Computed values

HISS gives Pb₂S₂Se₂Ti (space group Fmm2) a calculated smallest direct gap of 2.276 eV and a hole mass (harmonic mean over directions) of 0.323 m_e.
WC predicts that anatase O₂Ti (space group I4₁/amd) has a calculated smallest direct gap of 2.420 eV. Experiment gives it a smallest direct gap of 3.5 eV (anatase).
hybrid DFT (HSE06) gives As₃Cd₂GePSi (space group P1) a calculated smallest direct gap of 1.268 eV.
GW (G0W0@r²SCAN) predicts that Be₂S₄SeZn₃ (space group I4̄m2) has a calculated smallest direct gap of 4.255 eV.
HSE06+D3 predicts that ClFILa (space group R3m) (ε_biax = +0.75% in the (0001) plane) has a calculated smallest direct gap of 4.300 eV, an energy relative to the unstrained cell of 1.085 meV/atom and a mean in-plane stress, positive in tension of 0.881 GPa.
r²SCANh gives NaAgF2 (space group P63/mmc) a calculated smallest direct gap of 3.317 eV and a median energy of the optical transitions of 11.20 eV.
TM predicts that Pb3SnO6 (space group R-3) (-1% uniaxial strain along [11-20]) has a calculated smallest direct gap of 1.625 eV.
DFT (r2SCAN) gives Pb₂SSe (space group I4₁/amd) (under an applied pressure of 2 GPa) a calculated smallest direct gap of 0.536 eV. As measured, PbS0.5Se0.5 (alloy, Fm-3m) at ambient pressure has a band gap of 0.33 eV (300 K).
DFT (r2SCAN) gives Mg₂SeTe₃Zn₂ (space group P4̄m2) ([100], [001] shear strain component = +2.25%) a calculated smallest direct gap of 2.153 eV.
DFT-LDA gives Mg4HgSTe4 (space group R3m) a calculated smallest direct gap of 0.688 eV.
revPBE0 gives AlIn₂N₄Sc (space group Cmmm) a calculated smallest direct gap of 2.847 eV.
TASK gives I₆SnZr (space group R3̄) a calculated smallest direct gap of 1.992 eV.